Simulation summary

silicon monophosphide (SiP) [#164], biaxial ε∥ = -0.5%, (0001) plane | r2SCAN+D3(BJ) | atomic volume: 20 Å^3/atom [measured: unstrained SiP (Cmc21): volume 20.64 Å³/atom (293 K, diffraction)]
Hf3 S4 Te2 [#12], biaxial ε∥ = +1%, (100) plane | HSE06+D3(BJ) | atomic volume: 25 Å^3/atom
Ba2 Ca1 Se4 Sn1 [#10] | r2SCAN | atomic volume: 32 Å^3/atom
ordered ZnS0.2Te0.8 [#160], under +3.38% shear between [11-20] and [0001] | Stillinger-Weber (force field) (remark: without LO-TO splitting) | highest-frequency Γ mode without LO–TO splitting: 400 cm⁻¹
Mo1 Si1 Ti1 [#189] | PET-OMat-S (machine-learned potential) | atomic volume: 15 Å^3/atom
Ge1 P1 Ru2 Sc1 [#107] | PET-MAD-S 1.6 (machine-learned potential) (remark: without LO-TO splitting) | highest-frequency Γ mode without LO–TO splitting: 412 cm⁻¹
K1 Na2 Sc3 Se6 [#8] | MACE-MPA-0+D3(BJ) (machine-learned potential) | formation energy: -1.6 eV atom⁻¹
rhombohedral Ba2BiSbO6, at the lattice parameters of Sr2BiSbO6 | HISS (remark: without LO-TO splitting) | highest-frequency Γ mode without LO–TO splitting: 799 cm⁻¹
ordered MgS0.5Se0.5 [#122] | LDA | atomic volume: 24 Å^3/atom
chalcopyrite silver indium disulfide, under +3% shear between [100] and [001] | PBEsol | frequency of the lowest Γ-point optical mode (negative values denote imaginary frequencies): 33.56 cm⁻¹
Ni9InSb2 [P-3m1] | MACE-MPA-0 (machine-learned potential) | formation energy: -0.1 eV atom⁻¹
Cu1 Ga1 Se4 Si1 [#82] | OFR2 | me*: 0.21 mₑ
ordered Zr0.5Hf0.5Ir3 [#123] | PET-MAD-S 1.6 (machine-learned potential) | formation energy: -0.8 eV atom⁻¹
Ge2 S3 [#148], -1% uniaxial deformation along [0001] | HSE06 | calculated minimum direct energy gap: 1.006 eV
As1 B12 P1 [#160] | r2SCAN | formation energy: -0.3 eV atom⁻¹
Hf1 Pt1 Se6 Sn1 [#146] | r2SCAN+D3(BJ) (remark: without LO-TO splitting) | highest-frequency Γ mode without LO–TO splitting: 230 cm⁻¹
Cd2 Ga2 O5 [#160] | MACE-MPA-0 (machine-learned potential) | formation energy: -1.5 eV atom⁻¹
Hf2 In1 Zn1 [#123] | PBEsol | electronic density of states near the Fermi level (within about 0.2 eV): 0.770 states/eV per atom | average Fermi velocity: 3.502 10⁵ m/s | modulus of rigidity (Hill average): 52.17 GPa | E_VRH: 135.7 GPa | stiffness matrix element C11: 167.8 GPa | stiffness matrix element C12: 86.21 GPa
Ag2CuSn [Amm2] | SevenNet-l3i5 (machine-learned potential) | atomic volume: 19 Å^3/atom
Mo5 Ta4 [#164] | EAM (force field) (remark: without LO-TO splitting) | highest-frequency Γ mode without LO–TO splitting: 234 cm⁻¹
Ir3 Mg1 Ti2 [#123] | PBEsol (remark: without LO-TO splitting) | highest-frequency Γ mode without LO–TO splitting: 330 cm⁻¹
In1 La1 N4 Sc2 [#139] | r2SCAN | volumetric mass density: 6.022 g/cm3 | nearest-neighbor distance averaged over all atoms: 2.309 Å | cell length a: 4.856 Å | unit cell dimension c: 9.345 Å | mean La-site bond distance (CN = 6): 2.432 Å
In2 P2 Sr1 [#166] | PBEsol (remark: doubtful: the gap is so narrow that the bands may be inverted) | orientationally averaged effective hole mass (harmonic average): 0.063 mₑ
Ag1 Si1 [#11] | LDA | electronic density of states near the Fermi level (within about 0.2 eV): 0.257 states/eV per atom | average Fermi velocity: 8.702 10⁵ m/s
F5 K1 Zr1 [#71], -1.5% equibiaxial strain in (001), other strain components zero | DD-r2SCANH | calculated Eg: 12.8 eV
B4 Nb1 [#71] | RPA@r2SCAN | formation energy: -0.1 eV atom⁻¹
Au4 Sb1 Sn1 [#99] | PBEsol | ρλ figure of merit for c-axis transport: 12.84 10⁻¹⁶ Ω m²
Ag1 Al1 Se1 Te1 [#24] | LDA | calculated Eg: 0.9 eV
Al2 Hf1 Pd1 [#123], at the lattice parameters of HfPdGa2 | HSE06 (remark: without LO-TO splitting) | highest-frequency Γ mode without LO–TO splitting: 326 cm⁻¹
Ni3 Ru2 [#12] | r2SCAN (remark: doubtful) | atomic volume: 12 Å^3/atom
Cl1 K3 O4 [#139] | r2SCAN | volumetric mass density: 2.172 g/cm3 | nearest-neighbor distance averaged over all atoms: 2.002 Å | cell length a: 4.120 Å | unit cell dimension c: 19.53 Å | mean Cl-site bond distance (CN = 6): 3.011 Å
Ta2PtPd [Cmmm] | PBEsol | atomic volume: 16 Å^3/atom